First-principles data

TiPtNiMg in F-43m was studied in SevenNet-0 (machine-learned potential), where its bulk modulus B equals 149 GPa.

B5N2P2Sb in R3m was studied in mBEEF (remark: doubtful: it includes the strain energy of another functional's geometry), where its formation energy per atom equals 0.16 eV per atom.

CaSc2Zn6 in P6/mmm was studied in MACE-MPA-0 (machine-learned potential) (remark: without LO-TO splitting), where its highest Γ-point phonon frequency equals 190 cm^-1.

Within PBEsol+DMFT, CoAg$_6$Al in P4/mmm is found to have a theoretical energy gap of 0.00 eV.

Au4CoGa in Cmmm was studied in r²SCAN, where its v$_L$ (polycrystal) equals 3.322 km s⁻¹, its v$_t$ (polycrystal) equals 1.208 km s⁻¹ and its θ$_D$ from the mean sound velocity equals 161.4 K.

K2MoOCl5 in I4mm (-3% uniaxial strain along [100], other dimensions held) was studied in HSE06, where its maximum site-projected spin moment equals 0.901 μ_B.

rhombohedral graphite (C) in R-3m (+1.5% uniaxial strain along [11-20]) was studied in LDA, where its average volume per atom equals 8.5 Å^3/atom. As measured, unstrained C (R-3m) has a volume of 8.74 Å³/atom (diffraction).

Within SevenNet-l3i5 (machine-learned potential), LiBiOSe in P4/nmm is found to have a bulk modulus B of 70 GPa.